- trigonal LaN<sub>2</sub>OTa in P3<sub>2</sub>21: DFT-LDA volume per atom 12.8 Å³ per atom
- monoclinic AsB<sub>4</sub>In<sub>2</sub>PSb<sub>4</sub> in Cm: HSE06 hybrid DFT theoretical E<sub>gap</sub> 0.00 eV
- AlB2-type chromium diboride: BLYP density of states within about 0.2 eV of the Fermi energy 0.673 states/eV per atom, mean carrier speed at the Fermi energy 3.017 10⁵ m/s, DOS spin polarization near E<sub>F</sub> 49.87 %, maximum site-projected spin moment 1.516 Bohr magnetons; vs experimental value: ordered moment = 0.5 μB (for Cr, in a cycloidal order, by neutron scattering, on a very thin sample)
- cubic Cu<sub>3</sub>Ni<sub>5</sub>Sn<sub>4</sub>Zr<sub>4</sub> in P-43m: r2SCAN meta-GGA mass density 8.743 g/cm³, average nearest-neighbor distance 2.723 Å, a 6.312 Å, average nearest-neighbor distance at the 8-coordinate Cu site 2.740 Å
- Y3AsS3 in Cm, on the lattice of In3AsS3: GGA-PBEsol median optical transition energy 4.260 eV
- orthorhombic CSe in Pnma, pressure: 0.5 GPa: mBJ lowest photon energy hν with α ≥ 10 μm⁻¹ 3.636 eV, R(589 nm) 11.63 %, index of refraction n for 589 nm light 2.035, k at 589 nm 0.000, index of refraction n for 193 nm light 0.859, k at 193 nm 0.621
- FeSCl in C2/m: MVS magnetic moment per atom 1.21 μB per atom
- Fe2Sb3 in R-3c: PBEsol+DMFT largest lasting magnetic moment of any d shell in the paramagnetic regime 0.425 Bohr magnetons, maximum short-time (τ = 0) d-shell moment 1.745 Bohr magnetons, effective mass enhancement 1.509
- monoclinic Ca<sub>4</sub>ClFN<sub>4</sub> in C2: r2SCAN meta-GGA mass density 2.819 g/cm³, average nearest-neighbor distance 1.949 Å, a 13.25 Å, length of lattice vector b 3.913 Å, lattice parameter c 6.354 Å, cell angle beta (conventional cell) 104.6 degrees
- monoclinic CaV<sub>2</sub>O<sub>6</sub> (calcium metavanadate) in C2/m, -2.4% isotropic strain within the (001) plane: GGA-PBEsol ΔE vs. the undeformed cell 5.079 meV/atom, mean in-plane stress σ<sub>∥</sub> (positive = tensile) -2.101 GPa
- tetragonal BiOSbZn in P4/nmm, in the YZnSbO lattice: r2SCAN meta-GGA average nearest-neighbor distance 2.520 Å, average nearest-neighbor distance at the 4-coordinate Bi site 2.354 Å
- triclinic C<sub>42</sub>H<sub>24</sub>N<sub>16</sub>Te<sub>2</sub> in P-1: SCAN+rVV10 volume per atom 11.6 Å³ per atom
- CoPt4Ni3Si4 in Pm, +3% biaxial strain in the (001) plane: r2SCAN meta-GGA a 6.058 Å, length of lattice vector b 3.787 Å, lattice parameter c 6.822 Å, mass density 11.98 g/cm³, average nearest-neighbor distance 2.295 Å, minimum distance from Ni to its nearest neighbors 2.185 Å
- tetragonal Co<sub>2</sub>GeSi<sub>2</sub>V in P4/mmm: MACE-MPA-0 (machine-learned potential) lowest zone-center optical phonon frequency (negative if imaginary) 75.82 cm-1
- hexagonal Mg<sub>5</sub>Na in P6/mmm: vdW-DF3-opt2 volume per atom 26.8 Å³ per atom
- tetragonal Fe<sub>7</sub>Sn in I4/mmm: HSE06 hybrid DFT theoretical E<sub>gap</sub> 0.00 eV
- tetragonal AuGa<sub>6</sub>Sr in P4/mmm: optB88-vdW theoretical E<sub>gap</sub> 0.00 eV
- orthorhombic BiCu<sub>6</sub>SbSe<sub>8</sub> in Amm2, (001) in-plane biaxial strain of +3.6%, no out-of-plane cell relaxation: r2SCAN meta-GGA theoretical E<sub>gap</sub> 0.00 eV
- monoclinic Nb<sub>2</sub>PtSe<sub>6</sub> in C2/m: r2SCAN+D3(BJ) volume per atom 22.0 Å³ per atom
- monoclinic Br<sub>4</sub>GeLa<sub>4</sub>Si in P2/m, +2.4% [100]/[010] shear strain: rev-vdW-DF2 (remark: doubtful: the gap is so narrow that the bands may be inverted) harmonic average of the effective mass of holes over crystal directions 0.846 mₑ
- FeCo3Ni3 in P63/m, -3.6% biaxial strain in the (0001) plane, other dimensions held: rVV10 theoretical E<sub>gap</sub> 0.00 eV
- monoclinic Cu<sub>2</sub>InLaTe<sub>4</sub> in P2/m: GGA-PBEsol volume per atom 28.4 Å³ per atom
- tetragonal H<sub>6</sub>KMnNa in P4<sub>2</sub>/mmc: DSH maximum site-projected spin moment 3.721 Bohr magnetons
- hexagonal AgNiSr<sub>2</sub> in P6<sub>3</sub>/mmc, in the Sr<sub>2</sub>NiCu lattice: MACE-MPA-0 (machine-learned potential) single-crystal elastic constant C44 7.75 GPa, Poisson's ratio ν<sub>H</sub> in the Hill approximation 0.358, polycrystalline longitudinal sound velocity 3.373 km/s, speed of sound (shear waves, polycrystal) 1.587 km/s, Debye temperature (elastic) 169.9 K
- L10 NiPd: PET-OMat-S (machine-learned potential) (remark: without LO-TO splitting) highest-frequency Γ mode without LO–TO splitting 238 cm-1
- tetragonal NiRu<sub>2</sub>Si<sub>2</sub> in I4mm: MACE-MPA-0 (machine-learned potential) (remark: without LO-TO splitting) highest-frequency Γ mode without LO–TO splitting 334 cm-1
- Au5Al3 in Cmmm: r2SCAN meta-GGA density of states within about 0.2 eV of the Fermi energy 0.220 states/eV per atom
- tetragonal Cu<sub>6</sub>Si in P4/mmm: GGA-PBEsol density of states within about 0.2 eV of the Fermi energy 0.294 states/eV per atom, isotropic shear modulus μ (Hill approximation) 28.82 GPa, polycrystalline Young's modulus (Hill) 81.20 GPa, single-crystal elastic constant C11 238.8 GPa, single-crystal elastic constant C12 55.04 GPa, single-crystal elastic constant C13 144.6 GPa
- InGa3Al4N2P6 in Cm, +3.6% shear strain between [100] and [010]: HSE06 hybrid DFT theoretical E<sub>gap</sub> 0.00 eV
- Ga2AlAs2P in P3m1: GGA-PBEsol speed of sound (shear waves, polycrystal) 3.153 km/s, Debye temperature (elastic) 372.8 K
- monoclinic C<sub>10</sub>H<sub>10</sub>F<sub>4</sub>N<sub>2</sub>Pt in C2/m: optB88-vdW theoretical direct band gap 0.393 eV
- tetragonal Al<sub>4</sub>BiP<sub>3</sub> in I-42m: HSE06 hybrid DFT theoretical E<sub>gap</sub> 1.38 eV